{"compound": "Cr1 Si1 Te3", "system": "ultrathin sheet", "method": "r2SCAN meta-GGA", "maximum local spin moment [μB]": 3.329}
{"compound": "MnP2GeSe6", "system": "sheet", "method": "DFT (PBEsol)", "maximum local spin moment [μB]": 4.048}
{"compound": "O8 Ti3 V1", "space_group": "Pm, monoclinic", "method": "PBE+U", "maximum local spin moment [μB]": 1.010}
{"compound": "Cu1 Li2 O2", "space_group": "Immm, orthorhombic", "expt.": "ordered moment = 0.92 μB (for Cu, very low temperature)", "method": "DFT (PBE)", "maximum local spin moment [μB]": 0.547}
{"compound": "Au1 Ni1 Pd1 Pt1", "space_group": "Cm, monoclinic", "method": "DFT (PBE)", "maximum local spin moment [μB]": 0.786}
{"compound": "AgGaTe2", "space_group": "I-42d", "system": "Sn substituting for Ga, 1 in 8", "method": "HSE06 hybrid DFT", "maximum local spin moment [μB]": 0.100}
{"compound": "ilmenite-type MnSnO3", "space_group": "R-3", "method": "vdW-DF-C09", "maximum local spin moment [μB]": 4.506}
{"compound": "Ca1 Cl3 Cs1", "space_group": "Cmmm, orthorhombic", "system": "Lu_{Ca} center, (110) biaxial strain ε∥ = -1.5% (ordered-cell indexing), 1 of 6 sublattice sites", "method": "r2SCAN meta-GGA", "maximum local spin moment [μB]": 0.227}
{"compound": "Ge1 Si11", "space_group": "Pmm2, orthorhombic", "system": "Vac_{Si}^0 center (site 3 of 7), supercell size: 24 atoms", "method": "DFT-LDA", "maximum local spin moment [μB]": 0.000}
{"compound": "Br3 Cr1", "space_group": "R-3, rhombohedral", "system": "ultrathin sheet, 2-layer stack", "method": "DFT-LDA", "maximum local spin moment [μB]": 2.891}
{"compound": "Nb1 O4 V1", "space_group": "Imm2, orthorhombic", "method": "r2SCAN+rVV10", "maximum local spin moment [μB]": 1.726}
{"compound": "ordered CrSiTe2.5S0.5", "system": "ultrathin sheet", "method": "DFT (PBE)", "maximum local spin moment [μB]": 2.898}
{"compound": "anhydrite (CaSO4)", "space_group": "Cmcm", "system": "Y substituting for Ca, 25% Y", "method": "DFT (PBEsol)", "remark": "doubtful", "maximum local spin moment [μB]": 0.562}
{"compound": "Br4 Pa1", "space_group": "I41/amd, tetragonal", "method": "r2SCAN meta-GGA", "maximum local spin moment [μB]": 0.957}
{"compound": "Fe1 O3 Sb1", "space_group": "R3c, rhombohedral", "method": "DFT (PBEsol)", "maximum local spin moment [μB]": 3.624}
{"compound": "K3 Nb1 O9 Ta2", "space_group": "P-3m1, trigonal", "system": "Vac_{Ta}^0 center, supercell size: 30 atoms", "method": "DFT (PBE)", "maximum local spin moment [μB]": 0.834}
{"compound": "O3-KCrS2", "system": "(11-20) slab, film 3.6 angstroms in thickness", "method": "r2SCAN meta-GGA", "maximum local spin moment [μB]": 3.087}
{"compound": "Fe1 Pd3", "space_group": "Pmmm, orthorhombic", "system": "(110) slab, film 8.9 angstroms in thickness", "method": "DFT (PBE)", "remark": "doubtful: differences from other cells or methods may come from unequal k-meshes, smearings or other settings", "maximum local spin moment [μB]": 3.282}
{"compound": "O'3-NaNiO2", "space_group": "C2/m", "expt.": "ordered moment = 1 μB (monoclinic Jahn-Teller distorted layered structure, powder, for Ni, neutron diffraction)", "method": "HSE03", "maximum local spin moment [μB]": 0.883}
{"compound": "CuCrS2", "space_group": "R3m", "system": "(11-20) surface, 6.9 Å film", "method": "PBE+U", "maximum local spin moment [μB]": 3.425}
{"compound": "H1 Li1", "space_group": "Fm-3m, cubic", "system": "Hg_{Li} center, 1 in every 27 substituted", "method": "DFT (PBEsol)", "maximum local spin moment [μB]": 0.195}
{"compound": "Mn5 O8", "space_group": "C2/m, monoclinic", "expt.": "ordered moment = 2.4 μB (for Mn, 9 K, neutron powder diffraction)", "method": "r2SCAN+rVV10", "maximum local spin moment [μB]": 3.773}
{"compound": "Br2 Cr1", "space_group": "C2/m, monoclinic", "method": "DFT (PBEsol)", "remark": "not the ground state", "maximum local spin moment [μB]": 3.429}
{"compound": "Cl7 Mn2 Rb3", "space_group": "I4/mmm, tetragonal", "expt.": "ordered moment = 4.2 μB (Sr3Ti2O7 type, for Mn, along c, grown from the melt, neutron diffraction)", "method": "AM05+U", "maximum local spin moment [μB]": 4.652}